Al$_{7}$B$_{16}$Bi$_{8}$CrO$_{48}$ in P1 | r²SCAN | volume: 13.3 Å³ per atom
Al$_{3}$C$_{8}$V$_{12}$ in P6$_{3}$/mcm, He$_\text{i}$ | r²SCAN | binding energy of one added He atom: -3.32 eV | volume that one added He atom takes up: 6.2 Å³ | change of the cell's net moment with one He atom added: 0.00 μB
LaRu2B2 in Fddd, (110) surface | r²SCAN | surface energy: 1.80 J/m²
monoclinic gadolinium orthosilicate | r²SCAN | shear modulus: 58 GPa | Young's modulus: 152 GPa
(110)-oriented Pt$_{2}$YZn$_{9}$ surface in I4$_{1}$/amd | RPBE (remark: on (110), with the saddle 0.21 eV below the gas) | barrier to splitting gaseous H2O in RPBE: 0.00 eV
Ca$_{2}$Ir$_{2}$O$_{7}$ in Fd$\bar{3}$m | r2SCAN+rVV10 | volume: 11.9 Å³ per atom
zinc blende GeSi in F$\bar{4}$3m, Cr$_\text{Si}$ | the study of a defect (r2SCAN, against HSE06's band edges) | defect's formation energy in mid-gap, under the growth that favours it: 2.72 eV
C$_{5}$Ni$_{2}$U$_{4}$ in Pmmm | r²SCAN | volume: 13.7 Å³ per atom
ErGaO$_{3}$ in P6$_{3}$cm | HSE06 (remark: 4f levels left out) | calculated least direct gap: 4.79 eV | calculated band gap with spin-orbit coupling: 4.72 eV
(0001)-oriented Nb$_{4}$O$_{15}$Sr$_{5}$ surface in P$\bar{3}$c1 | r²SCAN | ionization potential: 5.53 eV
MnPSe$_{3}$ (manganese selenophosphate) in R$\bar{3}$ | r2SCAN+rVV10 | bulk modulus: 30 GPa [experimental value: bulk modulus = 35 GPa (powder, high-pressure XRD equation of state)]
Rb$_{2}$Mo(O$_{2}$)$_{4}$ (rubidium tetraperoxomolybdate(VI)) in P2$_{1}$/c | G0W0 from r2SCAN (with r2SCAN's spin-orbit coupling added) | calculated least direct gap by G0W0 with spin-orbit coupling: 4.58 eV | calculated excess of the least direct gap over the band gap by G0W0 with spin-orbit coupling: 0.07 eV
(211)-oriented Cu$_{4}$Si$_{2}$Zr surface in P4$_{2}$/mnm | RPBE | adsorption energy of whole H2O in RPBE: -0.66 eV
NiSrZn in C2/m | r²SCAN | elongation of the equilibrium shape: 1.11 | flatness of the equilibrium shape: 1.36 | share of the equilibrium shape on its main form of face: 33 % | mean surface energy of the equilibrium shape: 0.70 J/m² | formation energy of a 5 nm particle: -0.017 eV per atom | sphericity of the equilibrium shape: 0.90
wurtzite ZnS in P63mc, (21-30) surface | r²SCAN | surface energy: 0.51 J/m²
orthorhombic perovskite strontium tin oxide in Pnma, neutral v$_\text{O}$, O-rich growth conditions | r²SCAN | formation energy: 4.69 eV
(111)-oriented Mo$_{2}$Pd$_{3}$ surface in C2/m | r²SCAN | work function: 4.73 eV
Ag$_{2}$KSe$_{4}$Ta in Ama2 | r2SCAN+rVV10 | formation energy: -0.73 eV per atom
(100)-oriented PdSbTe surface in P2$_{1}$3 | RPBE | surface energy: 0.25 J/m²
Mg$_{4}$Se$_{3}$Te in R3m | r2SCAN+rVV10 | bulk modulus: 47 GPa
KMo$_{2}$O$_{8}$Sb in P$\bar{1}$ | G0W0 with the Bethe-Salpeter equation (from r2SCAN) | calculated optical gap by G0W0 and the Bethe-Salpeter equation: 3.28 eV | energy of the lowest direct exciton by G0W0 and the Bethe-Salpeter equation: 3.33 eV | calculated binding energy of the exciton that the optical gap counts: 0.96 eV
(011)-oriented B$_{2}$CaGe$_{2}$O$_{8}$ surface in P$\bar{1}$ | r2SCAN+rVV10 | surface energy: 0.96 J/m²
N$_{4}$TaZr$_{3}$ in Pm$\bar{3}$m | r²SCAN | elongation of the equilibrium shape: 1 | flatness of the equilibrium shape: 1 | share of the equilibrium shape on its main form of face: 81 % | mean surface energy of the equilibrium shape: 1.66 J/m² | formation energy of a 5 nm particle: -1.516 eV per atom
Al$_{3}$CoY$_{3}$ in Imm2 | r²SCAN | net magnetic moment: 0.10 μB per atom